Calculated properties

Task: estimate the MACE-MPA-0 (machine-learned potential) result for Al5NPAs3 (space group Imm2).
Answer: volume 20 Å³ per atom

Q: What does PBEsol give for MnAl12 (space group Im-3) (-1.5% uniaxial strain along [111])?
A: The DOS near EF (about ±0.4 eV) is 0.296 states/eV per atom, the ΔE vs. the undeformed cell is 1.985 meV/atom and the axial stress under uniaxial loading (tensile positive) is -2.678 GPa.

Q: What does vdW-DF give for C14H14NiO16 (space group No. 2)?
A: The largest local magnetic moment (spin contribution) is 1.638 μB.

Q: What does HSE06 give for NaBa2Fe2N3 (space group No. 15) (remark: doubtful: the result may have an error that comes from the set-up or the analysis)?
A: The lattice angle β of the conventional cell is 88.85 deg.

Task: estimate the r2SCAN result for Sr2HfSnSe6 (space group No. 99).
Answer: a-axis length 5.207 Å, c lattice constant 10.81 Å, mass density 5.362 g/cm³ and ⟨dNN⟩ 2.729 Å

Q: What does GAM give for hafnon (hafnium orthosilicate) (-0.5% [001] uniaxial strain)?
A: The volume is 11 Å³ per atom.
Measurements on unstrained HfSiO4 (I41/amd) find a volume of 10.73 Å³/atom (diffraction).

Task: estimate the WC result for FeIr3 (space group No. 221).
Answer: DOS near EF (about ±0.4 eV) 1.098 states/eV per atom and largest local magnetic moment (spin contribution) 2.211 μB

Task: estimate the HISS result for Mo5Ge3 (space group No. 140) (-0.75% [001] uniaxial strain).
Answer: computed band-gap energy 0.0 eV
Experiment gives unstrained Mo5Ge3 (I4/mcm) a band gap of 0 eV (metallic, no gap).

Task: estimate the PBEsol result for MgTa3Fe8 (space group No. 160).
Answer: volume 13 Å³ per atom

Task: estimate the r2SCAN result for Ta3GaC2 (space group No. 194).
Answer: mass density 13.39 g/cm³, ⟨dNN⟩ 2.299 Å, a-axis length 3.097 Å, c lattice constant 19.00 Å and avg. 1NN shell distance (Ta site) 2.203 Å

Q: What does MACE-MPA-0 (machine-learned potential) give for Y3Sc2GaN6 (space group No. 25)?
A: The formation energy is -1.4 eV/atom.

Q: What does rVV10 give for C16H8Br2As2O2 (space group P21/c) (remark: doubtful: the cells may differ in a second way, such as a distortion that only some of them made, so their differences needn't come from the stated change)?
A: The computed band-gap energy is 0.6 eV.